First-principles data

compound	space group	system	experiment	method	remark	result
orthorhombic Mg₃ZnO₄	Cmmm	-	-	r²SCAN	-	average lattice thermal conductivity at 300 K 20.36 W/m-K; Tr(κ_L)/3 at 300 K with zero isotopic mass variance 21.23 W/m-K
orthorhombic La₂AlGe	Amm2	-	-	HSE	without LO-TO splitting	highest optical phonon frequency at Γ 275 cm^-1
tetragonal Dy₂ScInO	P4/mmm	-	-	SevenNet-l3i5 (machine-learned potential)	-	shear modulus (VRH average) 35.32 GPa; VRH Young's modulus 94.85 GPa; elastic stiffness c11 135.3 GPa; elastic stiffness c12 64.57 GPa; elastic stiffness c13 89.99 GPa; elastic stiffness c33 159.7 GPa
BaWS4	I41/a	-	-	HSE	-	calculated E_gap 2.3 eV
orthorhombic IrPb	Cmcm	-	IrPb (P63/mmc): volume = 19.21 Å³/atom (diffraction)	GGA-PBEsol	-	volume 21 Å^3/atom
rhombohedral Zr₂VAl₃	R3̄m	uniaxial [0001] strain of +2.4%, laterally clamped	-	MS2	-	net magnetic moment μ 0.3 μ_B/atom
cubic Ba₃AlO	Pm3̄m	-	-	HSE	-	lowest zone-centre optic mode frequency (negative when imaginary) 40.15 cm^-1
Hf2C	P-3m1	-	-	HSEsol	-	electronic density of states near the Fermi level (within about 0.2 eV) 0.466 states/eV per atom; avg. Fermi velocity v_F 4.382 10⁵ m/s
rhombohedral Cd₂Hg₂ZnS₅	R3m	-	-	PET-OMat-S (machine-learned potential)	-	formation energy -0.4 eV atom⁻¹
orthorhombic NbVN₂	Imm2	uniaxial [001] strain of +2.4%, laterally clamped	-	GGA-PBEsol	-	electronic density of states near the Fermi level (within about 0.2 eV) 0.165 states/eV per atom; avg. Fermi velocity v_F 2.623 10⁵ m/s; (ρλ)_avg over directions 49.71 10⁻¹⁶ Ω m²; strain energy 9.973 meV/atom; uniaxial stress σ (positive in tension) 13.54 GPa
orthorhombic Hf₃TiO₈	Immm	at the lattice parameters of Hf₃SiO₈	-	r²SCAN	-	lowest zone-centre optic mode frequency (negative when imaginary) 23.15 cm^-1; ε_∞ (isotropic average) 4.948; static refractive index n(0) averaged over directions 2.224
orthorhombic In₄AlSb₄As	Imm2	-	-	r²SCAN	-	formation energy -0.3 eV atom⁻¹
Mg2Cd3ZnSe6	P-4m2	-	-	r²SCAN	-	volume 27 Å^3/atom
HfSn2Se6	C2/m	-	-	HISS	-	calculated lowest direct bandgap 1.443 eV
monoclinic Ca₂HfVN₄	P2/m	-	-	HSE	doubtful: a missing or small moment may come from starting with too little spin, or none	calculated E_gap 0.0 eV
monoclinic Al₂Se₅	C2/m	uniaxial [010] strain of -3%, laterally clamped	-	HSE06+D3(BJ)	doubtful: the k-points may have missed a band edge, or a crossing of bands	calculated lowest direct bandgap 2.268 eV